Q: What does r²SCAN+rVV10 give for Rb₃SeS₂ (P-62m, hexagonal)?
A: The bulk modulus is 18 GPa.

Task: estimate the r2SCAN result for Pt₃Zn₅Sn₂ (P6₃/mmc, hexagonal).
Answer: density 10.68 g/cm³, energy above competing phases 51 meV/atom, cohesive energy 3.52 eV/atom and states at Fermi level 0.31 per eV per atom

Task: estimate the r2SCAN result for Nb₃NiSi₂ (I4/mmm, tetragonal) (remark: the magnetic order is undecided).
Answer: net magnetic moment 0.09 μB per atom

Q: What does PBEsol give for the (11-23) Sc₃HfIrPt₃BiSb₃ surface (R3m, rhombohedral) (remark: may be polar)?
A: The surface energy is 1.58 J/m².

Task: estimate the r²SCAN+U+rVV10 result for AuCr₂SbO₄ (P2₁/c, monoclinic).
Answer: net magnetic moment 0.00 μB per atom

Q: What does r²SCAN+U give for NiMoO₃ (Pnma, orthorhombic)?
A: The density is 6.37 g/cm³ and the energy above competing phases is 133 meV/atom.

Q: What does r2SCAN give for Ca₂SiO₄ (Pbam, orthorhombic)?
A: The bulk modulus is 154 GPa.
In the lab, Ca2SiO4 (P21/c) shows a bulk modulus of 103 GPa (powder).

Task: estimate the r2SCAN result for Nd₂PdPb (Pm, monoclinic).
Answer: density 9.04 g/cm³, energy above competing phases 50 meV/atom and states at Fermi level 0.64 per eV per atom

Q: What does r²SCAN+rVV10 give for Sn₉S₁₉ (R3m, rhombohedral) (no spin)?
A: The formation energy is -0.44 eV per atom.

Q: What does r²SCAN+rVV10 give for MnTiTe₂ (R-3m, rhombohedral)?
A: The formation energy is -0.57 eV per atom.

Q: What does r2SCAN give for NbO₂F (R-3m, rhombohedral)?
A: The bulk modulus is 71 GPa.
When NbO2F (Pm-3m) is measured, the bulk modulus is 24.8 GPa.

Q: What does r2SCAN give for Mn₂PtAl (P4/mmm, tetragonal)?
A: The density is 9.57 g/cm³, the energy above competing phases is -9 meV/atom, the cohesive energy is 4.57 eV/atom and the states at Fermi level is 0.43 per eV per atom.